DFT (r2SCAN) gives rhombohedral GeN in R-3 an average volume per atom of 14.8 Å³ per atom. r²SCAN+rVV10 gives orthorhombic RuO₃ (ruthenium(VI) oxide) in Cmc2₁ an average volume per atom of 11.6 Å³ per atom. DFT (r2SCAN) gives KNbF6 in Fm-3m an average volume per atom of 23.6 Å³ per atom. Measurements on KNbF6 (P-4c2) find a volume of 16.85 Å³/atom (diffraction). r²SCAN+rVV10 predicts that monoclinic TiWS₄ in Cm has an average volume per atom of 18.4 Å³ per atom. DFT (r2SCAN) gives orthorhombic Sr₂NiGa₅Si in Cmcm an average volume per atom of 20.1 Å³ per atom. DFT (r2SCAN) predicts that tetragonal HoFeC in P4₂/mmc has an average volume per atom of 15.6 Å³ per atom. DFT (r2SCAN) predicts that cubic Co₃Ru₄Al in Im-3m has an average volume per atom of 13.0 Å³ per atom. r²SCAN+rVV10 gives orthorhombic Sr₂ZrSe₄ in Pbam an average volume per atom of 28.1 Å³ per atom. DFT (r2SCAN) predicts that tetragonal Pt₃RhO₅ in P4₂/m has an average volume per atom of 12.4 Å³ per atom. DFT (r2SCAN) gives trigonal TiMo₃Sn₂ in P3m1 an average volume per atom of 19.9 Å³ per atom. r²SCAN+rVV10 gives CdI2-type nickel(IV) oxide an average volume per atom of 9.6 Å³ per atom. r²SCAN+rVV10 predicts that LaSnTaO6 in P-1 (no spin) has an average volume per atom of 13.1 Å³ per atom.